Within PBEsol, the (110) face of rock salt GdN (5.2 Å slab) is found to have a net magnetization of 3.5 μ_B/atom.
ilmenite-type NiTiO₃ was studied in BLYP (remark: not the ground state), where its net magnetization equals 0.4 μ_B/atom. When it is measured, the saturation moment per atom is 0.446 μB (in a saturating field, 1.5 K, pulsed-field magnetisation).
Within PBEsol, the (110) surface of half-Heusler NiMnSb (F-43m) (10.3 Å film) is found to have a net magnetization of 1.3 μ_B/atom.
The (100) face of VNbO₄ (Imm2) (6.0 Å slab) was studied in PBEsol, where its net magnetization equals 0.3 μ_B/atom.
ilmenite-type CoTiO₃ was studied in HSE06, where its net magnetization equals 0.6 μ_B/atom.
The (11-20) surface of Mn2BiAs (P-6m2) (3.8 Å film) was studied in PBEsol, where its net magnetization equals 1.5 μ_B/atom.
L10 FeNi (P4/mmm) was studied in AM05, where its net magnetization equals 1.6 μ_B/atom. Experimentally, FeNi (alloy, Fm-3m) has a saturation moment per atom of 1.64 μB (magnetic induction).
Within PW91, a (111) film of Fe3Pt (about 9 Å thick, with Mn for the outermost Fe) is found to have a net magnetization of 2.5 μ_B/atom.
Within PBE, the (101̄0) face of Fe₂Ni (P3̄m1) (3.5 Å slab) is found to have a net magnetization of 2.2 μ_B/atom.
Within PBE, Pd₂Ni₃ (C2/m) is found to have a net magnetization of 0.5 μ_B/atom.
The (001) face of Ni (Fm3̄m) (5.3 Å slab) was studied in r2SCAN, where its net magnetization equals 0.8 μ_B/atom.
Within LDA, a sheet of MnPSe3 (C2/m) (1 layer) is found to have a net magnetization of 0.9 μ_B/atom.
Within revPBE, FeCo₃Si₄ (R3) is found to have a net magnetization of 0.1 μ_B/atom.
The (111) face of Rb₂OsBr₆ (Fm3̄m) (11.9 Å slab) was studied in r2SCAN, where its net magnetization equals 0.2 μ_B/atom.
Within r2SCAN, the (001) surface of MnSe2 (Pa-3) (8.7 Å film) (remark: not the ground state) is found to have a net magnetization of 0.9 μ_B/atom.
Within PBEsol, a sheet of InVSe₄ (P2/m) (1 layer thick) is found to have a net magnetization of 0.1 μ_B/atom.